Compound & Space group & System & lab value & Functional & Remark & Result \\
\hline
MoSi2 & Fm-3m & - & MoSi2 (I4/mmm): volume = 13.42 Å³/atom (diffraction) & DFT-LDA & - & average volume per atom 16.0 Å3/atom \\
MgZnO2 & Pmc21, #26 & -0.8% uniaxial strain along [100] & Mg0.5Zn0.5O (alloy): band gap = 4.5 eV (film, metastable solid solution) & HSE06@PBE & - & theoretical VBM–CBM gap 3.89 eV \\
RbO4Cl & F-43m, #216 & +2.4% biaxial strain in the (001) plane, other dimensions held & - & mBJ & doubtful & m_h* (harmonic average over directions) 6.512 m₀ \\
wurtzite GaN & P63mc & +1% uniaxial strain along [1-100] & - & WC & doubtful & axial stress under uniaxial loading (tensile positive) 2.533 GPa \\
Sr2FeTaO6 & P4/mmm, #123 & - & - & r2SCAN meta-GGA & - & a-axis length 3.962 Å; c 8.100 Å; crystal density 6.636 g/cm³; mean nearest-neighbour (NN) spacing 2.108 Å \\
HfGeSi4N8 & I-4 & - & - & HSE06@PBE & - & theoretical lowest direct bandgap 3.892 eV \\
WMoSe2Te2 & P3m1 & +1.5% uniaxial strain along [11-20] & - & RPBE & - & theoretical lowest direct bandgap 1.058 eV \\
TiC & P63mc, #186 & - & - & RPBE & - & near-Fermi-level density of states (DOS, window half-width ≈ 0.2 eV) 0.117 states/eV per atom \\